SevenNet-0 (machine-learned potential) gives Cd4GeSiO8 (space group I-4) a volume of 15 Å³ per atom.
rev-vdW-DF2 gives trigonal GeHfCSn (space group P3m1) a volume of 20 Å³ per atom.
r2SCAN gives hexagonal CuBi (space group P63/mmc) (+3.6% uniaxial deformation along [1-100]) a volume of 22 Å³ per atom.
LAK predicts that cubic Ag3Pt (space group Pm-3m) has a volume of 18 Å³ per atom.
SevenNet-l3i5 (machine-learned potential) predicts that cubic LaAuCdCu (space group F-43m) (P = 6 GPa) has a volume of 21 Å³ per atom.
PBE gives monoclinic Pt3NiSi4 (space group Pm) ((001) plane strained biaxially by -0.5%) a volume of 15 Å³ per atom.
PBE predicts that orthorhombic Fe2Co3PdNi2 (space group Pmm2) has a volume of 12 Å³ per atom.
LDA predicts that trigonal NbReSSe3 (space group P3m1) has a volume of 19 Å³ per atom.
r2SCAN gives PbSc2TiO6 (space group R32) a volume of 13 Å³ per atom.
PET-OMat-S (machine-learned potential) gives CuPt-type GaAs0.5Sb0.5 (P = 1.5 GPa) a volume of 26 Å³ per atom.
MACE-MPA-0 (machine-learned potential) gives Hg2SeTe (space group P3m1) a volume of 34 Å³ per atom.
GFN1-xTB (tight binding) predicts that rhombohedral ordered Ga0.5Al0.5P (space group R3m) has a volume of 22 Å³ per atom.
PET-OMat-S (machine-learned potential) predicts that WPtSi (space group Pnma) has a volume of 15 Å³ per atom.
As measured, SiC (F-43m) has a volume of 10.35 Å³/atom (diffraction). Tersoff (force field) predicts that 3C-SiC (space group F-43m) has a volume of 10 Å³ per atom.
PBE predicts that hexagonal PtAu (space group P-6m2) has a volume of 17 Å³ per atom.
TPSS gives trigonal Cd2HgS2Se (space group P3m1) a volume of 28 Å³ per atom.
PBEsol gives VNbC2 (space group Fd-3m) a volume of 10 Å³ per atom.
PET-MAD-S 1.6 (machine-learned potential) gives rhombohedral Cd2SnGeO6 (space group R3) ((0001) plane strained biaxially by +1%) a volume of 11 Å³ per atom.
In the lab, unstrained HfSiO4 (I41/amd) shows a volume of 10.73 Å³/atom (diffraction). PBE+D3(BJ) gives cubic HfSiO4 (space group F-43m) (-3.6% uniaxial deformation along [111]) a volume of 23 Å³ per atom.
SevenNet-l3i5 (machine-learned potential) gives tetragonal Ti2Fe4SnC (space group P4/mmm) (P = 10 GPa) (remark: doubtful: it relaxed to a cell whose proportions differ from the given one's by over 8%) a volume of 11 Å³ per atom.
PBEsol predicts that orthorhombic SnGe4Si (space group Imm2) has a volume of 24 Å³ per atom.
PBE+D4 gives rhombohedral BaHgF2Cl2 (space group R-3m) a volume of 26 Å³ per atom.
PBE predicts that hexagonal ordered HgS0.5Se0.5 (space group P63mc) has a volume of 29 Å³ per atom.
PBEsol gives hexagonal HfMoN2 (space group P-6m2) ((0001) plane strained biaxially by -1.5%) a volume of 12 Å³ per atom.
PBEsol predicts that tetragonal PbBi (space group P4/mmm) has a volume of 30 Å³ per atom.
PBEsol predicts that orthorhombic MoW2Se9 (space group Cmmm) has a volume of 32 Å³ per atom.
Measurements on unstrained CaF2 (Fm-3m) find a volume of 13.59 Å³/atom (298 K, diffraction). PET-OMat-S (machine-learned potential) gives cubic CaF2 (+2% uniaxial deformation along [001]) a volume of 14 Å³ per atom.
PET-OMat-S (machine-learned potential) predicts that tetragonal HfMoO5 (space group I4mm) has a volume of 19 Å³ per atom.
EAM (force field) gives trigonal Co7Cu3 (space group P3m1) a volume of 11 Å³ per atom.
PBEsol predicts that tetragonal Sr2HfSnO6 (space group P4/mmm) has a volume of 14 Å³ per atom.
PET-OMat-S (machine-learned potential) predicts that cubic MnIrNiIn (space group F-43m) has a volume of 15 Å³ per atom.
PET-MAD-S 1.6 (machine-learned potential) gives rhombohedral Ga7P6As (space group R3m) a volume of 21 Å³ per atom.